Calculated properties

CoWP2 (cobalt tungsten phosphide) (P6_3/mmc, No. 194), (11-20) slab, 4.9 Å thick film / DFT-LDA / work function: 4.93 eV
V-Mo-Ir compound V2MoIr (Fm-3m, No. 225), substitutional Pt on the Ir site, substitution level 1/8 / DFT (PBEsol) / substitution energy: 0.32 eV
Hf-Rh-Al compound HfRhAl (Pnma, No. 62), (001) slab, 11.2 Å thick film / rev-vdW-DF2 / work function: 4.09 eV
alpha-SrSiO3 (C2/c), Ag substituting for Sr (site 2 of 2), 1 in 6 / vdW-DF-C09 (remark: doubtful: it includes the strain energy of another functional's geometry) / substitution energy: 8.66 eV
As2Ta9Te16 (P1, No. 1), close dopant pair / HSE06+D3(BJ) (remark: doubtful: it includes the strain energy of another functional's geometry) / interaction energy of the pair (negative for attraction): -0.145 eV
(11-20)-oriented AlPSZn surface (R3m, No. 160), 13.4 Å thick film / HISS (remark: doubtful: it includes the strain energy of another functional's geometry) / surface energy: 0.81 J/m²
Sc6IrTe2 (scandium iridium telluride) (P31m, No. 157), substitutional Co on the Ir site, substitution level 1/6 / r2SCAN meta-GGA / lattice constant a: 7.741 Å / lattice constant c: 3.822 Å / mean distance from the doped site to its 9 nearest neighbours: 2.737 Å / change in volume per atom: -0.408 %
C2N3Ta5 (Cm, No. 8), neutral C vacancy (site 1 of 2), supercell of 30 atoms / rev-vdW-DF2 / density of states within about 0.4 eV of the Fermi level: 0.414 states/eV per atom
Mn-Co-Pt-Ni compound Mn2CoPt2Ni11 (Pmmm, No. 47), neutral Mn vacancy (next to 12 Ni), supercell of 32 atoms / DFT (PBEsol) / density of states within about 0.4 eV of the Fermi level: 1.429 states/eV per atom / spin polarisation near the Fermi level: -33.26 % / net spin moment of the cell: 27.54 μB / largest spin moment on one atom: 3.256 μB
HfNbTi2C4 (hafnium niobium titanium carbide) (Cm, No. 8), (010) slab, 7.8 Å thick film / HSE06 hybrid DFT / work function: 3.81 eV
monoclinic copper germanium sulfide (Cc, No. 9) / HSE06 hybrid DFT / theoretical band gap: 1.45 eV [expt.: band gap = 1.65 eV (powder, 295 K, quantum-efficiency edge)]
Ti-Ta-Bi compound Ti2TaBi (P4/mmm, No. 123) / DFT (PBEsol) / energy of formation: -0.14 eV per atom
Ra2ScPtO6 (radium scandium platinum oxide) (Fm-3m, No. 225), substitutional Ni on the Pt site, substitution level 1/4 / r2SCAN meta-GGA (remark: doubtful) / net spin moment of the cell: 3.998 μB / largest spin moment on one atom: 0.400 μB
SrPdP (strontium palladium phosphide) (P6_3/mmc, No. 194), (11-20) slab, 10.2 Å thick film / r2SCAN meta-GGA / work function: 3.60 eV
Mg-La-Ag compound Mg2La3Ag (C2/m, No. 12) / HSE06 hybrid DFT / density of states within about 0.4 eV of the Fermi level: 0.827 states/eV per atom
(11-20)-oriented Al3GaPSb3 surface (R3m, No. 160), 10.6 Å thick film / HSE06 hybrid DFT / theoretical smallest direct gap: 1.477 eV